DFT results

According to HSE03, the (010) surface of HfGeN2O [Cc] (9.3 Å film) (remark: doubtful: the cells may differ in a second way, such as a distortion that only some of them made, so their differences needn't come from the stated change) has a computed smallest direct gap of 2.452 eV.
According to HSE06+D3(BJ), an atomically thin sheet of monoclinic At2Br [C2] (4 layers thick) has a computed smallest direct gap of 1.612 eV.
As measured, Sc2S3 (Fddd) has an optical gap of 2.53 eV (at an unstated temperature, by diffuse reflectance, on a powder). According to HSE06 hybrid DFT, the (001) facet of orthorhombic Sc2S3 [Fddd] (t_film = 21.8 Å) has a computed smallest direct gap of 2.213 eV.
According to HSE06@PBE, monoclinic ordered CdS0.6Se0.4 [Cm] has a computed smallest direct gap of 1.628 eV.
At the r2SCAN+rVV10 level, the (001) facet of tetragonal YScInN3 [P4/nmm] (t_film = 13.9 Å) shows a computed smallest direct gap of 0.639 eV.
At the DFT (PBEsol) level, the (100) facet of tetragonal Li2MgTiO4 [I-4m2] (t_film = 4.0 Å) shows a computed smallest direct gap of 3.722 eV.
According to r2SCAN meta-GGA, In2Al3Sb5 [Imm2] has a computed smallest direct gap of 1.056 eV.
At the r2SCAN meta-GGA level, the (010) facet of monoclinic InGaSe3 [Cc] (t_film = 11.9 Å) shows a computed smallest direct gap of 1.603 eV.
At the HISS level, the (11-20) facet of rhombohedral ordered AlP0.2Sb0.8 [R3m] (t_film = 6.4 Å) shows a computed smallest direct gap of 0.854 eV.
According to HSE06 hybrid DFT, tetragonal PbFAt [P4/nmm] has a computed smallest direct gap of 2.261 eV.
At the HISS level, the (110) facet of monoclinic ScMoO4F [C2/m] (t_film = 10.5 Å) shows a computed smallest direct gap of 6.032 eV.
At the HSE06 hybrid DFT level, the (10-10) surface of Na2ThF6 [P321] (10.4 Å film) shows a computed smallest direct gap of 8.620 eV.